First-principles data

When Ta3Cd2 (I4/mmm) is calculated with PBEsol, the mean atomic volume is 19 Å³/atom.

When Pb$_{8}$Cd$_{2}$SeS$_{5}$Te$_{4}$ (#8) is calculated with MACE-MPA-0 (machine-learned potential), the mean atomic volume is 30 Å³/atom.

When carbon disulfide (#64) (at 2 GPa) is calculated with LDA, the mean atomic volume is 19 Å³/atom.

When AgHg$_{2}$GaSe$_{3}$S (#8) is calculated with PET-OMat-S (machine-learned potential), the mean atomic volume is 27 Å³/atom.

When Sr$_{2}$Ca$_{2}$AsBiO (#107) (-1.5% (110) biaxial strain) is calculated with PBEsol, the mean atomic volume is 25 Å³/atom.

When Ti2WP2 (P4/mbm) is calculated with r2SCAN, the mean atomic volume is 14 Å³/atom.

When CrPt (#51) (-3% (001) biaxial strain) is calculated with r2SCAN, the mean atomic volume is 14 Å³/atom.

When MnRuFeAl (#216) is calculated with PBEsol (remark: not the ground state), the mean atomic volume is 12 Å³/atom.

We ran HISS on WFeIr$_{6}$ (#123) and found that its mean atomic volume is 14 Å³/atom.

When VNi$_{2}$Si (#11) (at 20 GPa) is calculated with r2SCAN, the mean atomic volume is 11 Å³/atom.

When Fr$_{2}$ZnCdAs$_{2}$ (#187) is calculated with PET-MAD-S 1.6 (machine-learned potential), the mean atomic volume is 34 Å³/atom.

We ran PET-OMat-S (machine-learned potential) on RhPt5 (P4/mmm) and found that its mean atomic volume is 15 Å³/atom.

When Cd$_{2}$Zn$_{2}$Se$_{3}$Te (#5) (-1% (001) biaxial strain) is calculated with Stillinger-Weber (force field), the mean atomic volume is 26 Å³/atom.

We ran r2SCAN+rVV10 on CF$_{3}$I (#64) (at 1 GPa) and found that its mean atomic volume is 18 Å³/atom.

When FePd$_{2}$Ni$_{5}$ (#139) (at 6 GPa) is calculated with PBEsol, the mean atomic volume is 11 Å³/atom.

When SnCd$_{4}$Te$_{5}$ (#160) is calculated with PBEsol, the mean atomic volume is 36 Å³/atom.

When delta-gallium selenide is calculated with r2SCAN+D3(BJ), the mean atomic volume is 24 Å³/atom. Experimentally, it has a volume of 24.41 Å³/atom (diffraction).

When Ga$_{2}$In$_{3}$N$_{5}$ (#139) is calculated with r2SCAN, the mean atomic volume is 12 Å³/atom.

When Ag$_{3}$Sn$_{5}$ (#8) is calculated with HISS, the mean atomic volume is 24 Å³/atom.

When calcium orthogermanate (#14) is calculated with PBEsol, the mean atomic volume is 13 Å³/atom. In the lab, Ca2GeO4 (Pnma) shows a volume of 14.46 Å³/atom (295 K, diffraction).

We ran r2SCAN on Na$_{4}$UO$_{5}$ (#87) (ε_[001] = +1.5%, uniaxial) and found that its mean atomic volume is 13 Å³/atom.

We ran PET-OMat-S (machine-learned potential) on Hf$_{2}$Ni$_{3}$CuGa$_{2}$ (#156) and found that its mean atomic volume is 15 Å³/atom.

When BiSbSe$_{3}$ (#12) is calculated with rev-vdW-DF2, the mean atomic volume is 28 Å³/atom.

When Nb$_{4}$TaC$_{5}$ (#87) is calculated with PET-OMAD-S (machine-learned potential), the mean atomic volume is 11 Å³/atom.